WMoSe2Te2 (P-3m1, trigonal), Sb at the W position, 1 of 6 replaced by optB88-vdW (remark: doubtful: it includes the strain energy of another functional's geometry) -> substitution energy 2.88 eV
AgCdInSe3 (Cm), (010) surface, 8.5 Å film by HSE06 -> mean distance to the nearest neighbour 2.573 Å, distance between the film's outermost nuclei 7.217 Å, shortest distance between two atoms 2.516 Å
Sn5S6Se4 (C2/m), sheet, 1 layer by PET-OMat-S+D3(BJ) (machine-learned potential) -> cleavage energy 0.33 J/m2
BiGaO3 (Pcca, orthorhombic), As at the Ga position, doped with 12.5% arsenic by PBEsol0 -> calculated widest gap near the Fermi level 2.774 eV, calculated gap between filled and empty levels 2.774 eV
TiSi2 (P3212, trigonal), Ta at the Ti position, 1 of 9 replaced by PBEsol -> substitution energy 0.07 eV
La8Ge5Bi (I-4, tetragonal) by rev-vdW-DF2 -> density of states within about 0.4 eV of the Fermi level 0.675 states/eV per atom
Ta2CoIrGe2 (Pmc21) by r2SCAN -> density 14.31 g/cm³, mean distance to the nearest neighbour 2.468 Å, lattice constant a 3.789 Å, lattice constant b 7.277 Å, lattice constant c 6.382 Å, mean distance from Co to its 4 nearest neighbours 2.375 Å
MoIr3Al2 (P4/mmm), (110) surface, 10.2 Å film by vdW-DF3-opt1 -> calculated band gap 0.00 eV
Ba2Mg6Sn3 (P-62m), (10-10) surface, 15.1 Å film by r2SCAN -> density of states within about 0.2 eV of the Fermi level 0.319 states/eV per atom
MgGa(0 0 1) surface (Cmcm, orthorhombic), film thickness 10.3 Å by PBEsol -> work function 4.16 eV
In3Ga2As2Sb3 (R3m) by PET-OMat-S (machine-learned potential) -> lowest optical phonon at the zone centre (negative if imaginary) 26.66 cm⁻¹
YbCdSn(10-10) surface (P-62m, hexagonal), film thickness 19.4 Å by r²SCAN+SOC -> work function 3.47 eV
Sc3Ni4Ge4 (Immm, orthorhombic), Si at the Ge position (9-fold site), 1 of 12 replaced by r²SCAN+rVV10 -> substitution energy -0.04 eV
La9Co2NiBi3 (P-3m1) by r2SCAN -> formation energy -0.54 eV/atom
Mg2Zn3O5 (Imm2) by r2SCAN -> lattice constant a 3.236 Å, lattice constant b 16.15 Å, lattice constant c 4.525 Å, density 4.559 g/cm³, mean distance to the nearest neighbour 1.966 Å, mean distance from Zn to its 4 nearest neighbours 1.981 Å
CuGaSeTe (I212121, orthorhombic) by GW (G0W0@r²SCAN) -> calculated band gap 0.86 eV [measured: CuGaSeTe (I-42d): band gap 1.4 eV (film, optical transmittance and reflectance)]
In2Al6AsSb7 (P3m1), Ge substituting for In (next to 3 As and 1 Sb), 1 in 6 by M06-SX -> calculated gap between filled and empty levels 0.000 eV
Ca2In3 (Fdd2, orthorhombic), Zn at the In position (site 1 of 2), 1 of 18 replaced by r2SCAN -> density of states within about 0.4 eV of the Fermi level 0.456 states/eV per atom
Hf2Ag5Au3 (Amm2) by HSE06 -> formation energy -0.08 eV/atom
tetradymite-type Sb2SeTe2 (R-3m, rhombohedral), Y at the Sb position, 1 of 14 replaced by PET-OMat-S+D3(BJ) (machine-learned potential) -> substitution energy -3.30 eV
La2Fe2P2N(1 1 0) surface (C2/m, monoclinic), film thickness 6.9 Å by r²SCAN+rVV10 (remark: doubtful: it includes the strain energy of another functional's geometry) -> surface energy 1.59 J/m2
InAlO2 (R-3m, rhombohedral), Ti at the Al position, 1 of 7 replaced by revTPSS -> calculated gap between filled and empty levels 0.000 eV
ZnAl4GeN6 (Cm), C substituting for N (site 4 of 4), 1 in 18 by r²SCAN+D3(BJ) -> net spin moment of the cell 1 μB, largest spin moment on one atom 0.406 μB
RhCo3 (P4/mmm), (110) surface, 7.2 Å film by PBEsol -> density of states within about 0.2 eV of the Fermi level 1.300 states/eV per atom, spin polarisation near the Fermi level -50.69 %, largest spin moment on one atom 1.847 μB
SiO2 (C2/m, monoclinic), As at the Si position (site 1 of 3), 1 of 12 replaced by r2SCAN -> net spin moment of the cell 1 μB, largest spin moment on one atom 0.233 μB
TaFe2Ni9 (P4/mmm), neutral Ta-on-Fe antisite, 48-atom cell by PBEsol -> mean outward shift of the defect site's first shell of neighbours 0.040 Å, largest shift of a host atom 0.049 Å
AcTlSe2(10-10) surface (R-3m, rhombohedral), film thickness 13.0 Å by MACE-MPA-0 (machine-learned potential) -> surface energy 0.55 J/m2
YRuPO (P4/nmm, tetragonal), neutral Ru-on-Y antisite, supercell of 32 atoms by r2SCAN -> mean outward shift of the defect site's first shell of neighbours 0.193 Å, largest shift of a host atom 0.210 Å
LaRh2Si2N(1 0 0) surface (I4/mmm, tetragonal), film thickness 8.0 Å by WC -> density of states within about 0.2 eV of the Fermi level 0.473 states/eV per atom
KNa7O4 (P3m1) by optB86b-vdW -> electron effective mass 0.28 m_e
ThNpO2Se2 (Imma, orthorhombic) by PBEsol -> mean distance from Th to its 4 nearest neighbours 2.390 Å
Ta5W2CN6 (P3m1, trigonal), Ti at the W position (site 2 of 2), doped with 25% titanium by LDA -> density of states within about 0.4 eV of the Fermi level 0.306 states/eV per atom